DFT results

When CuAlC4N4 (P-43m) is calculated with SevenNet-0 (machine-learned potential), the formation energy from the elements is 0.17 eV atom⁻¹.
When Zn4STe3 (R3m) is calculated with HSE06, the calculated E$_{gap}$ is 1.42 eV.
We ran WC on BiCsS$_2$ (#166) and found that its effective mass of electrons is 0.23 mₑ.
When RuLaBa$_2$O$_6$ (#148) is calculated with MGGAC (remark: not the ground state), the largest atomic spin magnetic moment is 2.238 μ_B. As measured, RuLaBa2O6 (P-1) has an ordered moment of 1.96 μB (powder, for Ru, neutron diffraction).
When Al$_2$CuPt$_3$Y$_2$ (#156) is calculated with HSE06, the DOS near E$_F$ (about ±0.2 eV) is 0.452 states/eV per atom.
We ran PET-OMat-S (machine-learned potential) on Sn$_3$HfS$_7$Se (#160) and found that its lowest optical phonon frequency at Γ (imaginary shown as negative) is 36.58 cm^-1, its average κ$_L$ at 300 K is 2.701 W/mK, its lattice thermal conductivity perpendicular to the c axis at 300 K is 2.320 W/mK, its c-axis lattice thermal conductivity at 300 K is 3.465 W/mK and its κ$_l$,avg (300 K, no isotope scattering) is 2.722 W/mK.
When wurtzite GaN (P63mc) is calculated with Stillinger-Weber (force field), the lowest optical phonon frequency at Γ (imaginary shown as negative) is 172.1 cm^-1.
We ran r2SCAN on Al$_2$In$_3$As$_3$Sb$_2$ (#160) (remark: without LO-TO splitting) and found that its ω$_{max}$(Γ) is 359 cm^-1.
When Sc2SeP (R-3m) is calculated with PBEsol, the mean atomic volume is 18.9 Å3/atom.
We ran r2SCAN on Co$_4$Fe$_3$Ge (#123) (at 4 gigapascals) and found that its cell parameter a is 4.001 Å, its cell length c is 5.667 Å, its density ρ is 8.709 g/cm³, its mean NN distance is 2.445 Å, its minimum first-shell distance around Fe is 2.438 Å and its longest Fe bond length in the first coordination shell is 2.465 Å.
When MgTi2Sn (P4/mmm) (on the lattice of MgSc2Sn) is calculated with revTPSS, the spin polarisation near the Fermi level is -13.14 %.
We ran r2SCAN on SnSrTl$_2$Te$_4$ (#121) and found that its lowest optical phonon frequency at Γ (imaginary shown as negative) is 22.43 cm^-1.